{"compound": "orthorhombic In₂SnTeO₈", "space_group": "Cmmm", "system": "at 2 GPa", "method": "r²SCANh", "theoretical smallest direct gap [eV]": 2.479}
{"compound": "post-perovskite MgGeO₃", "method": "r²SCAN+D3(BJ)", "theoretical smallest direct gap [eV]": 3.798, "experiment": "MgGeO3 (Pbca): optical gap = 5.68 eV (polycrystal, 295 K, diffuse reflectance)"}
{"compound": "Al3BN4", "space_group": "P-43m", "system": "+1% biaxial strain in the (110) plane", "method": "DD-RSH-CAM", "theoretical smallest direct gap [eV]": 5.419}
{"compound": "cubic Ba₂TlVO₆", "space_group": "Fm3̄m", "method": "LDA (VWN)", "theoretical smallest direct gap [eV]": 1.493}
{"compound": "BeCd3Se4", "space_group": "I-42m", "method": "PBEsol+D3(BJ)", "theoretical smallest direct gap [eV]": 1.126}
{"compound": "rhombohedral PtN₂O₂", "space_group": "R3̄m", "system": "at 3 GPa", "method": "DFT-LDA", "theoretical smallest direct gap [eV]": 2.225}
{"compound": "rhombohedral Sn₅SSe₃Te", "space_group": "R3m", "system": "+0.75% uniaxial strain along [0001]", "method": "HISS", "theoretical smallest direct gap [eV]": 0.462, "energy relative to the unstrained cell [meV/atom]": 0.089, "uniaxial stress, positive in tension [GPa]": 0.128}
{"compound": "cubic Fr₂LuAgBr₆", "space_group": "Fm3̄m", "method": "DFT (PBEsol)", "theoretical smallest direct gap [eV]": 3.328}
{"compound": "tetragonal SrSiAs₂", "space_group": "I4̄2d", "method": "DFT (PBEsol)", "theoretical smallest direct gap [eV]": 0.791}
{"compound": "tetragonal MgIn₂Se₄", "space_group": "I4̄2m", "system": "-0.8% biaxial strain in the (110) plane", "method": "HSE06 hybrid DFT", "theoretical smallest direct gap [eV]": 1.964, "energy relative to the unstrained cell [meV/atom]": 0.797, "mean in-plane stress, positive in tension [GPa]": -0.558}
{"compound": "monoclinic Sn₃Si₅GeC₃", "space_group": "Cm", "system": "-1.5% biaxial strain in the (001) plane", "method": "HSE06 hybrid DFT", "theoretical smallest direct gap [eV]": 0.309, "energy relative to the unstrained cell [meV/atom]": 6.945, "mean in-plane stress, positive in tension [GPa]": -4.206}
{"compound": "hexagonal ZrSiO₄", "space_group": "P6₃mc", "method": "evGW0@r²SCAN", "theoretical smallest direct gap [eV]": 7.333}